Calculated properties

Within r2SCAN+rVV10, In2SnBi2 [C2/m, #12] is found to have a B0 of 46 GPa. Within r2SCAN+rVV10, Ba3Zr2O7 [I4/mmm] is found to have a G of 72 GPa and a Young's modulus E of 183 GPa. As measured, Sn2S3 (Pnma) has a formation enthalpy of -63 kcal/mol (298 K). Within r2SCAN+rVV10, ottemannite Sn2S3 is found to have a formation energy of -0.5 eV atom⁻¹. As measured, YCu3Mn4O12 (Im-3) has a saturation moment per atom of 0.47 μB. Within r2SCAN+U, A-site-ordered perovskite YCu3Mn4O12 [Im-3] is found to have a magnetic moment per atom of 0.5 μB per atom. Within r2SCAN+U, BaMo2O3(PO4)(P2O7) [Cc] is found to have a formation energy of -2.5 eV atom⁻¹. pyrochlore Y2Ge2O7 [Fd-3m] was studied in DD-r2SCANH with spin-orbit coupling, where its calculated band gap equals 6.4 eV. Within r2SCAN, with independent particles, MnPd4 [I4/m, #87] is found to have an extinction coefficient κ of the film at a wavelength of 248 nm of 2.21 and a film n at 248 nm of 1.34. ordered CdSe0.5S0.5 [P3m1, #156] was studied in r2SCAN+rVV10, where its magnetic moment per atom equals 0.0 μB per atom. In experiments on Mn4Ta2O9 (P-3c1), the band gap is 3.5 eV (powder, UV-vis diffuse reflectance). Mn4Ta2O9 [P-3c1, #165] was studied in HSE06, where its calculated lowest direct bandgap equals 4.05 eV and its calculated electronic band gap Eg with SOC included equals 4.02 eV. Within r2SCAN with the gap of HSE06, with independent particles, n = 3 Ruddlesden–Popper Sr4Ti3O10 is found to have a highest principal refractive index n_max (λ → ∞) of 2.16 and a Wemple–DiDomenico oscillator energy of 7.6 eV. the Ti7Ni6 (10-14) surface [R-3m, #166] was studied in r2SCAN, where its E_surf equals 2.2 J m⁻². LiPt [P-6m2, #187] was studied in r2SCAN, where its G equals 56 GPa and its Young's modulus E equals 146 GPa.